DFT results

SrPb5Te6 (C2/m) by r2SCAN → computed minimum direct band gap 1.421 eV
AlNbO4 (I-4m2) by M06-SX → computed minimum direct band gap 3.870 eV
GaAl2As3 (P6_3mc, No. 186) by SCAN → computed minimum direct band gap 1.333 eV
Zn2Si2PAs3 (C2, No. 5), +3% biaxial strain in the (001) plane by HSE06 → computed minimum direct band gap 1.825 eV
Cu2InScO4 (P2/m, No. 10), on the lattice of Cu2InAlO4 by DD-PBE0 → computed minimum direct band gap 3.383 eV
AlB2N3 (I-4m2, No. 119), +1% biaxial strain in the (001) plane by RS-DDH → computed minimum direct band gap 5.359 eV
Cd2HgSnS4 (Pmm2) by r²SCAN0+SOC → computed minimum direct band gap 2.639 eV
MgZn2O3 (Immm, No. 71) by PBEsol → computed minimum direct band gap 2.371 eV [experiment: MgZn2O3 (alloy, P63mc): band gap 3.99 eV (film, optical transmission)]
Li2Cd2PAs (R3m), on the lattice of Li2Cd2PSb by HSE06 → computed minimum direct band gap 0.617 eV
KLi4NBr2 (R-3m, No. 166) by PBEsol → computed minimum direct band gap 1.149 eV
BaIn2O4 (Fd-3m), at 3 GPa by HSE06 → computed minimum direct band gap 3.374 eV [experiment: BaIn2O4 (monoclinic, P21/c) at ambient pressure: band gap 2.8 eV (powder, diffuse reflectance)]
AlGeSe (R-3m, No. 166) by rev-vdW-DF2 → computed minimum direct band gap 0.574 eV
Ga2SiS (I-42d, No. 122) by r²SCAN-L → computed minimum direct band gap 1.597 eV
SrSnS3 (R-3c) by HSE06 → computed minimum direct band gap 1.035 eV
Ag4Cl3Br (I-42m, No. 121), +1.5% uniaxial strain along [001] by GFN1-xTB (tight binding) → computed minimum direct band gap 2.636 eV
Cd2Zn2S3Te (R3m, No. 160), -2% biaxial strain in the (0001) plane by HISS+SOC → computed minimum direct band gap 0.364 eV, energy difference ΔE with respect to the unstrained lattice 7.026 meV atom⁻¹, avg. in-plane stress (+ = tension) -2.395 GPa
CdZnSi2As4 (I-4, No. 82), -1% biaxial strain in the (100) plane by HSE06 → computed minimum direct band gap 1.709 eV, energy difference ΔE with respect to the unstrained lattice 1.643 meV atom⁻¹, avg. in-plane stress (+ = tension) -1.166 GPa
Cd2ZnTe3 (P3m1, No. 156), +0.5% biaxial strain in the (0001) plane by B3LYP → computed minimum direct band gap 1.719 eV
Sc3AsS2Se4 (Cm, No. 8), +2.25% uniaxial strain along [010] by HSE06+D3(BJ) → computed minimum direct band gap 1.584 eV, energy difference ΔE with respect to the unstrained lattice 3.683 meV atom⁻¹, uniaxial stress (tension positive) 2.404 GPa
ZrSiO4 (I4_1/amd, No. 141) by PBEsol → computed minimum direct band gap 4.954 eV
BaMg3O4 (Cmmm, No. 65) by vdW-DF-cx → computed minimum direct band gap 2.247 eV
KRbI2O6 (Pm, No. 6) by PBEsol → computed minimum direct band gap 2.176 eV
pyrite-type SiO2 (Pa-3, No. 205) by PBEsol → computed minimum direct band gap 4.354 eV [experiment: SiO2 (P42/mnm): optical gap 8.75 eV (single crystal, 290 K, optical absorption threshold)]
ZnCdGa4O8 (C2/m, No. 12), +1.2% shear strain between [001] and [010] by r²SCAN+D3(BJ)-ATM → computed minimum direct band gap 1.628 eV